Experiment gives Bi2Te3 (R-3m) a volume of 33.87 Å³/atom (diffraction). r²SCAN+D4 gives rhombohedral Bi2Te3 (space group R-3m) a V/N of 35.4 Å³/atom. DFT-r2SCAN gives a neutral vacancy on the nitrogen sublattice in scandium titanium nitride (ScTiN₂) (space group #166) a change in net magnetic moment per vacancy of 0.00 Bohr magnetons. r²SCAN+rVV10 predicts that a neutral vacancy on the indium sublattice in indium titanium selenide (InTi₄Se₈) (space group #166) has a change in net magnetic moment per vacancy of 0.00 Bohr magnetons. DFT-r2SCAN predicts that hafnium tantalum carbide (HfTaC) (space group #62) has a V/N of 14.9 Å³/atom. DFT-r2SCAN predicts that a (110)-oriented surface of cesium potassium zinc oxide (Cs₂K₄Zn₂O₅) (space group #12) has a surface energy per unit area of 0.34 J/m². HSE06 with spin-orbit coupling gives lithium bismuth telluride (Li₃BiTe₃) (space group #148) a Rashba-like share of the spin pattern at the bottom of the conduction band (HSE06 hybrid functional) of 0.00 %, a HSE06 VBM valley splitting of 0.000 meV and a difference between the minimum direct gap and the fundamental gap (HSE06+SOC) of 0.08 eV. When UMoO5 (Pcca) is measured, the volume is 13.80 Å³/atom (293 K, diffraction). r²SCAN+U predicts that uranium molybdenum oxide (UMoO₅) (space group #54) has a V/N of 14.0 Å³/atom. derived from a search for surface states (r²SCAN) gives Mg₂GeO₄ (space group #227) a semilocal E_g(surface)/E_g(bulk) of 65 %. DFT-r2SCAN predicts that tantalum copper nitride (Ta₃Cu₂N) (space group #213) has a V/N of 13.5 Å³/atom. DFT-HSE06 gives Ba₄Ge₂O (space group #11) a calculated electronic band gap of 0.00 eV. DFT-r2SCAN gives the Ag₂₄S₈BrF₇(11-20) surface (space group #146) a surface energy per unit area of 0.25 J/m². DFT-r2SCAN predicts that CaCuAs₂O₇ (space group #14) has a bulk modulus of 82 GPa. DFT-r2SCAN gives CaZnPb (space group P63/mmc) a magnetic moment of 0.00 μB per atom. DFT-r2SCAN predicts that a (111)-oriented surface of cesium actinium fluoride (Cs₃AcF₆) (space group #14) (remark: perhaps lowered by a distortion) has a surface energy per unit area of 0.23 J/m². DFT-r2SCAN predicts that NiPtSn₄ intermetallic (space group #123) has a V/N of 21.4 Å³/atom. r²SCAN+D4 gives Th2CI3 (space group C2/m) (remark: the magnetic order is undecided) a magnetic moment of 0.04 μB per atom. DFT-r2SCAN gives MgCo intermetallic (space group #227) a magnetic moment of 0.80 μB per atom. When BiFeO3 (perovskite) is measured, the saturation moment per atom is 0.01 μB (in a saturating field, 5 K, weak ferromagnetism of canted antiferromagnet, epitaxial film, SQUID magnetometry). DFT-r2SCAN gives β-BiFeO3 (space group Pnma) a magnetic moment of 0.00 μB per atom. DFT-r2SCAN gives a (11-20)-oriented surface of zirconium copper silicide (Zr₃Cu₄Si₂) (space group #189) a surface energy per unit area of 2.07 J/m². DFT-PBEsol predicts that a (11-2)-oriented surface of titanium vanadium carbide (TiV₅C₄) (space group #12) has a surface energy per unit area of 2.31 J/m². the study of a defect in HSE06 (with r²SCAN's lattice and size correction) predicts that aluminum at an interstitial site in titanium tin oxide (TiSn₄O₁₀) (space group #2) has a deepest defect level from the nearest band edge (HSE06) of 0.72 eV. DFT-r2SCAN gives MgPd5Se (space group P4/mmm) a V/N of 16.0 Å³/atom. DFT-r2SCAN gives Nb₂CoGa₃ intermetallic (space group #194) a formation energy per atom of -0.39 eV per atom. the study of a defect (r²SCAN, against HSE06's band edges) gives cobalt at an interstitial site in indium sulfide (InS) (space group #139) a defect formation energy at mid-gap under the most favorable growth conditions of 0.44 eV and a formation energy of the interstitial with the Fermi level at midgap, referenced to the pure element of 0.44 eV. DFT-r2SCAN predicts that LaPdPb intermetallic (space group #189) has a ρ of 10.01 g/cm3, a formation energy with respect to competing phases of -59 meV atom⁻¹, an atomization energy per atom of 4.48 eV per atom and a density of states at the Fermi level of 0.31 per eV per atom. DD-r²SCANH with spin-orbit coupling gives CsLi₂PSe₄ (space group #121) a calculated electronic band gap of 3.24 eV. r²SCAN+rVV10 predicts that a (100)-oriented surface of zinc aluminum sulfide (ZnAl₂S₄) (space group #82) has an IP of 6.59 eV. the study of doping limits (r²SCAN, against HSE06's band edges) gives lanthanum magnesium zinc phosphide (LaMg₂ZnP₃) (space group #194) an n-type dopability limit below the conduction-band minimum (CBM) of -0.40 eV and a p-type dopability limit above the valence band edge of 0.27 eV. r²SCAN+rVV10 gives a (011)-oriented surface of titanium antimonide (Ti₅Sb₃) (space group #62) a surface energy per unit area of 1.27 J/m². r²SCAN+rVV10 gives the ordered InSe₀.₅S₀.₅(10-13) surface (space group #156) (remark: perhaps lowered by a distortion) a surface energy per unit area of 0.29 J/m². DFT-r2SCAN predicts that cesium molybdenum oxide (CsMo₃O₉) (space group #12) has a rigidity modulus of 25 GPa and a Young's modulus of elasticity of 62 GPa. Measurements on PrTiGe (P4/nmm) find a volume of 22.24 Å³/atom (diffraction). DFT-r2SCAN gives praseodymium titanium germanide (PrTiGe) (space group #129) a V/N of 23.1 Å³/atom.